Compound; Space group; Case; Method; Remark; Result; observed
rhombohedral MgSnSTe; R3m; -1.5% biaxial strain in the (0001) plane; r2SCAN+rVV10; -; ε_zz (z normal to the (0001) plane) 1.834 %; -
HgTiCO; P3m1; -; DFT-PBEsol; -; cell volume per atom 14.8 Å^3/atom; -
α-FeBiO₃; -; +3.6% biaxial strain in the (0001) plane, other dimensions held; DFT-PBE; -; maximum local spin moment 3.698 μ_B; unstrained FeBiO3 (rhombohedrally distorted perovskite, R3c): ordered moment = 4.11 μB (single crystal, for Fe)
orthorhombic Zn₂Cd₂MgTe₅; Imm2; -2% biaxial strain in the (001) plane; DFT-PBEsol; -; "maximum distance from Mg to its first-shell neighbors 2.768 Å; ε_zz (z normal to the (001) plane) 2.445 %"; -
trigonal Ga₂NP; P3m1; -; PBE+D3(BJ); -; E_f -0.02 eV atom⁻¹; -
rutile GeO2; P42/mnm; +0.5% biaxial strain in the (001) plane; DFT-PBEsol; without LO-TO splitting; ω_max(Γ) 808 cm-1; unstrained GeO2 (rutile-type, P42/mnm): highest zone-centre phonon = 873 cm⁻¹ (300 K, micro-Raman spectroscopy)
ZrSSe; -; nanosheet; revTPSS; -; E_f -1.50 eV atom⁻¹; -
α-AlNaO₂; -; -1% uniaxial strain along [1-100]; DFT-PBE; -; static dielectric constant 8.7; -